First-principles data

With DFT-r2SCAN, we obtain for the ZnCa3Sr (010) surface [Cm, #8] (6.2 Å film) a density of states within about 0.2 eV of the Fermi energy of 1.198 states/eV per atom.

Calculations on SnGa2AuSr [Imm2, #44] with DFT-PBEsol yield a K_0 of 63 GPa.

With DFT-r2SCAN, we obtain for Sb substituting for Bi in Zr6FeBi2 [P31m] (1 in 6) (remark: doubtful: a reported test of magnetic order or of stability may not show what is said of it) an a of 7.885 Å, a c of 3.676 Å, an average distance from the dopant site to its 9 nearest neighbors of 3.016 Å and a per-atom volume change ΔV/V_0 of -0.369 %.

Calculations on Eu2CN2Cl2 [C2/m] with DFT-r2SCAN yield a mean atomic volume of 21 Å^3/atom. As measured, it has a volume of 20.79 Å³/atom (diffraction).

Calculations on a neutral tantalum-on-tungsten antisite defect in W2Ta5 [R-3m, #166] (28-atom cell) with r²SCAN+SOC yield a density of states within about 0.4 eV of the Fermi energy of 0.962 states/eV per atom.

With DFT-PBEsol, we obtain for ordered In0.6Al0.4Sb [I-4m2, #119] an enthalpy of formation of -0.1 eV/atom.

Calculations on the Sn2Ir2Ba (101) surface [I4/mmm, #139] (4.2 Å film) with PET-MAD-S 1.6 (machine-learned potential) yield a surface formation energy of 1.0 J/m².

With SOGGA, we obtain for niobium substituting for vanadium in Mo4V [R-3m, #166] (1 in 7) a density of states within about 0.4 eV of the Fermi energy of 0.565 states/eV per atom.

Calculations on the AlGa2MgCa (100) surface [I-4m2, #119] (4.2 Å film) with r²SCAN+rVV10 (remark: doubtful) yield a work function of 3.4 eV.

With DFT-PBEsol, we obtain for Mg substituting for Ti (site 3 of 3) in Ti5Ir3 [P4/mmm] (1 in 20) a ΔE_sub of 1.4 eV.

With DFT (LDA), we obtain for the AuScSi (11-20) surface [P-6m2, #187] (6.3 Å film) a work function of 4.6 eV.

Calculations on a (001) surface slab of ordered Mg2In2.5Ga0.5 (about 14 Å thick (on the ordered crystal's own axes), with Pb for the outermost In) with DFT-PBEsol yield a work function of 3.8 eV.

With HSE06+D3(BJ), we obtain for a neutral I vacancy in NbVI6 [P-31m] (24-atom cell) a calculated largest energy gap near the Fermi level of 0.614 eV, a calculated energy gap between occupied and unoccupied states of 0.614 eV, a total magnetization of the cell of 5 Bohr magnetons and a maximum site-projected spin moment of 2.647 Bohr magnetons.

With DFT-PBEsol, we obtain for the Pd5S2 (001) surface [C2/c, #15] (13.4 Å film) a work function of 5.0 eV.

Calculations on a neutral tellurium vacancy (next to 1 Cd, 1 Hg and 2 Mg) in ordered Mg0.25Cd0.5Hg0.25Te [Pm, #6] (32-atom cell, from the pure elements) with MACE-MPA-0 (machine-learned potential) yield a formation energy E_f of 1.9 eV.

Calculations on a (001) surface slab of InAu (about 13 Å thick) with DFT-r2SCAN yield a work function of 4.4 eV.